{"compound": "BST50 (BaSrTi2O6)", "space_group": "#123", "method": "LDA", "average volume per atom [Å^3/atom]": 11.8}
{"compound": "CuSnO2", "system": "free-standing 2D crystal, biaxial in-plane strain ε = -1.5%", "method": "PBEsol", "energy relative to the unstrained structure [meV atom⁻¹]": 6.499, "avg. in-plane σ2D (tension > 0) [N/m]": -1.862}
{"compound": "W3SeO12", "space_group": "#47", "method": "PBE", "density [g/cm3]": 6.351, "average nearest-neighbor distance [Å]": 1.867, "a-axis lattice constant [Å]": 3.801, "cell length b [Å]": 5.319, "cell length c [Å]": 10.64, "mean bond length between the Se site and its 6 nearest neighbours [Å]": 1.826}
{"compound": "Tl2Na3Ag3Se4", "space_group": "Cm", "method": "AM05", "electron band mass [m0]": 0.58}
{"compound": "In2CrF4", "space_group": "#139", "method": "PBEsol", "average volume per atom [Å^3/atom]": 16.6}
{"compound": "monoclinic tantalum ditelluride", "space_group": "#12", "experimental value": "volume 26.32 Å³/atom (diffraction)", "method": "LDA", "average volume per atom [Å^3/atom]": 25.1}
{"compound": "Bi2OS2", "system": "sheet", "method": "HSE06@PBE", "ionisation energy [eV]": 5.40}
{"compound": "zincblende iron mononitride", "experimental value": "volume 9.99 Å³/atom (diffraction)", "method": "PBE", "average volume per atom [Å^3/atom]": 9.5}
{"compound": "RbMgF3", "space_group": "Pm-3m", "system": "on the lattice of KMgF3", "method": "PET-MAD-S 1.6 (machine-learned potential)", "G_Hill [GPa]": 60.70, "Hill-averaged Young's modulus [GPa]": 152.0, "single-crystal elastic constant C11 [GPa]": 181.0, "single-crystal elastic constant C12 [GPa]": 62.53, "single-crystal elastic constant C44 [GPa]": 61.67, "polycrystalline Poisson's ratio ν (Hill average)": 0.252}
{"compound": "ZrSSe", "system": "free-standing 2D crystal, constrained to the SnSSe lattice", "method": "r2SCAN", "remark": "doubtful", "ionisation energy [eV]": 6.21}
{"compound": "Ti4Si3Ge", "space_group": "#47", "system": "+1% isotropic strain within the (010) plane", "method": "PBEsol", "average volume per atom [Å^3/atom]": 14.6}
{"compound": "TaNbC2", "space_group": "#51", "method": "revPBE", "remark": "doubtful: it includes the strain energy of another functional's geometry", "E_form [eV/atom]": -0.51}
{"compound": "BiF3", "space_group": "Pnma", "system": "-4.5% biaxial strain in the (001) plane, other dimensions held", "method": "HSE06@PBE", "calculated min. direct gap [eV]": 6.065}
{"compound": "MgCdSnGeO6", "space_group": "#146", "method": "LDA", "direction-averaged hole mass mh (harmonic mean) [m0]": 2.231}
{"compound": "KBiZr2O6", "space_group": "#121", "method": "r2SCAN+rVV10", "average volume per atom [Å^3/atom]": 13.6}
{"compound": "β-gallium(III) oxide", "space_group": "#12", "experimental value": "highest zone-centre phonon 772 cm⁻¹ (β, 298 K, Ag(10), highest Raman-active mode)", "method": "PBEsol", "remark": "without LO-TO splitting", "highest-frequency Γ mode without LO–TO splitting [cm-1]": 733}
{"compound": "LiFeF3", "space_group": "#198", "method": "revPBE", "largest local spin magnetic moment μ_spin [μ_B]": 3.682}
{"compound": "YGaAl2O6", "space_group": "R32", "system": "R3 order with 25% unlike pairs", "method": "MACE-MPA-0 (machine-learned potential)", "E_form [eV/atom]": -2.85}
{"compound": "V3B4", "space_group": "#71", "system": "-1% isotropic strain within the (010) plane", "method": "LDA", "calculated E_gap [eV]": 0.00}
{"compound": "CdI2-type platinum diselenide", "method": "PBE+D3(BJ)", "DOS within ~0.2 eV of EF [states/eV per atom]": 0.243}
{"compound": "AgSbTeSe", "space_group": "#160", "method": "r2SCAN", "E_form [eV/atom]": -0.15}
{"compound": "LuAgS2", "space_group": "I41/amd", "system": "-1.6% biaxial strain in the (100) plane", "method": "PBEsol", "cell length c [Å]": 11.32, "density [g/cm3]": 7.304, "average nearest-neighbor distance [Å]": 2.611, "shortest Lu–X distance (X in the first shell) [Å]": 2.613, "longest Lu bond length in the first coordination shell [Å]": 2.680, "ε⊥ (normal to the (100) plane) [%]": 1.064}
{"compound": "Al2PSb", "space_group": "#115", "system": "uniaxially strained by +1.2% along [100]", "method": "PET-OMat-S (machine-learned potential)", "remark": "without LO-TO splitting", "highest-frequency Γ mode without LO–TO splitting [cm-1]": 370}
{"compound": "TaNbS8", "space_group": "#89", "method": "PET-OMat-S (machine-learned potential)", "G_Hill [GPa]": 51.69, "Hill-averaged Young's modulus [GPa]": 121.8, "single-crystal elastic constant C11 [GPa]": 152.0, "single-crystal elastic constant C12 [GPa]": 25.66, "single-crystal elastic constant C13 [GPa]": 17.65, "single-crystal elastic constant C33 [GPa]": 142.7}